DFT (r2SCAN) gives CaFeMnGe2 [I-4m2] a crystallographic density D_x of 5.477 g/cc, an average nearest-neighbor distance ⟨d_NN⟩ of 2.611 Å, a cell parameter a of 4.056 Å, a c lattice constant of 10.91 Å and an average distance from the Fe site to its 4 nearest neighbors of 2.476 Å.
DFT (r2SCAN) predicts that NaAl2S3I [Cm, No. 8] (remark: without LO-TO splitting) has a highest-frequency Γ mode without LO–TO splitting of 484 cm-1.
r2SCAN+SOC gives Zr3Au [Pm-3n, No. 223] (at the lattice parameters of Ti3Au) a density of electronic states g(E) within roughly 0.2 eV on either side of the Fermi level of 0.773 states/eV per atom.
SCAN gives NaCdAs [P-6m2] a volume of 26.0 A^3/atom. As measured, NaCdAs (Pnma) has a volume of 22.71 Å³/atom (diffraction).
DFT-PBEsol gives Ga2PN [Cm, No. 8] a polycrystalline longitudinal sound velocity of 6.330 km s⁻¹, a speed of sound (shear waves, polycrystal) of 3.570 km s⁻¹ and a Debye characteristic temperature from elastic data of 475.5 K.
BEEF-vdW predicts that Sn2S3 [C2/m] has a density of electronic states g(E) within roughly 0.4 eV on either side of the Fermi level of 0.429 states/eV per atom and a highest Γ-point phonon frequency of the simulation cell of 276.4 cm-1.
PET-MAD-S 1.6 (machine-learned potential) predicts that Sn2PbZnSeTe3 [Amm2] has a volume of 32.0 A^3/atom.
PET-MAD-S 1.6 (machine-learned potential) gives Cs3NaMoWO8 [P3m1, No. 156] (biaxially strained by -0.5% in the (0001) plane) a volume of 20.4 A^3/atom.